DFT results

PBE+D3(BJ) run on SnPtS4 [P-3m1], +2% biaxial strain in the (0001) plane finished: mean electron mass = 0.39 m_e
SevenNet-l3i5 (machine-learned potential) run on CrGe2S3 [Immm], +2.4% uniaxial strain along [001], other dimensions held (remark: doubtful: it relaxed to a cell whose proportions differ from the given one's by over 8%) finished: energy relative to the unstrained cell = 2.167 meV/atom, uniaxial stress, positive in tension = 1.507 GPa
optB88-vdW run on orthorhombic Mo3 Re1 S8 [Pmm2, no. 25], +1.5% [010] uniaxial strain, lateral dimensions fixed finished: density of states within about 0.4 eV of the Fermi level = 0.240 states/eV per atom
DFT-PBEsol run on B2 CuPd, +1% equibiaxial strain in (001) finished: density = 10.81 g/cm³, mean distance to the nearest neighbour = 2.570 Å, shortest distance from Pd to its first shell of neighbours = 2.570 Å, longest distance from Pd to its first shell of neighbours = 2.570 Å, strain normal to the (001) plane = -1.592 %
DFT-PBE run on triclinic Cd1 F12 Pt2 Zn1 [P-1, no. 2], -1.5% equibiaxial strain in (001) finished: energy relative to the unstrained cell = 1.160 meV/atom, mean in-plane stress, positive in tension = -0.705 GPa
MACE-MPA-0 (machine-learned potential) run on orthorhombic Cu1 In1 O6 Sn2 [Pmm2, no. 25], +1.2% axial strain in the [001] direction finished: energy relative to the unstrained cell = 0.578 meV/atom, uniaxial stress, positive in tension = 1.082 GPa
DFT-PBEsol run on Sn2TiN2O [I4/mmm] finished: energy of formation = -0.8 eV/atom
DFT-r2SCAN run on hexagonal Ag2 Pb1 Si1 [P63/mmc, no. 194] finished: volume = 22 Å³/atom
AM05 run on hexagonal Al1 Nb1 [P-6m2, no. 187] finished: volume = 17 Å³/atom
DFT-PBE run on tetragonal O6 Sn1 Sr2 Ti1 [I4/m, no. 87], +1% axial strain in the [110] direction finished: energy relative to the unstrained cell = 0.797 meV/atom, uniaxial stress, positive in tension = 2.138 GPa
MACE-MPA-0 (machine-learned potential) run on cubic Cu2 Fe1 H6 [Fm-3m, no. 225] finished: elastic constant C11 = 121.4 GPa, elastic constant C12 = 108.8 GPa, elastic constant C44 = -3.64 GPa
PBE+D3(BJ) run on rhombohedral ordered InTe0.5Se0.5 [R3m, no. 160] finished: elastic constant C44 = 9.97 GPa, Poisson's ratio (Hill average) = 0.276
DFT-PBEsol run on orthorhombic GeNi [Pnma, no. 62] finished: volume = 13 Å³/atom; vs measured: volume = 13.40 Å³/atom (diffraction)
PET-OMat-S (machine-learned potential) run on tetragonal Ge1 O8 Si1 Zr2 [I-4, no. 82] finished: volume = 10 Å³/atom
PBE+D3(BJ) run on HfSnS2Se2 [P2/m], +1% biaxial strain in the (100) plane, other dimensions held finished: density of states at the Fermi level = 0.141 states/eV per atom, energy relative to the unstrained cell = 2.026 meV/atom, mean in-plane stress, positive in tension = 1.322 GPa
DFT-PBEsol run on cubic Fe2 P1 [Fm-3m, no. 225] finished: density of states within about 0.2 eV of the Fermi level = 1.081 states/eV per atom, mean Fermi velocity = 3.400 10⁵ m/s, spin polarisation near the Fermi level = -59.76 %, largest spin moment on one atom = 1.007 μB, Drude plasma energy (mean over directions) = 5.989 eV, resistivity times mean free path, ρλ (mean over directions) = 6.107 10⁻¹⁶ Ω m²; vs measured: Fe2 P1 (P-62m): ordered moment = 1.7 μB (single crystal, for Fe, 77 K, polarized neutron diffraction at liquid-nitrogen temperature)
PBEsol+D3(BJ) run on cubic ordered AlSb0.25As0.75 [P-43m, no. 215] finished: energy of formation = -0.3 eV/atom
MACE-MPA-0 (machine-learned potential) run on monoclinic Bi1 K1 O6 Ti2 [C2/m, no. 12] finished: volume = 17 Å³/atom
PBE+SOC run on Hf1 Se2, atomically thin sheet, strained +4% along both in-plane axes finished: ionization energy = 5.6 eV
r2SCAN+rVV10 run on tetragonal N11 Na3 V6 [P4bm, no. 100], external pressure of 2.5 GPa finished: hole mass (harmonic mean over directions) = 1.539 m_e
WC run on TiSn3Se8 [R-3m] (remark: doubtful: it includes the strain energy of another functional's geometry) finished: energy of formation = -0.5 eV/atom
PET-MAD-S 1.6 (machine-learned potential) run on monoclinic S1 Se1 Te2 Zn4 [Cm, no. 8] finished: bulk modulus = 55 GPa
DFT-PBEsol run on ZrTiSi2 [Pmmn], at 12 GPa finished: longest distance from Zr to its first shell of neighbours = 2.952 Å, change in volume = -7.663 %
DFT-r2SCAN run on tetragonal Au4 In2 Rb1 [I4/mcm, no. 140], +0.8% axial strain in the [001] direction finished: calculated band gap = 0.0 eV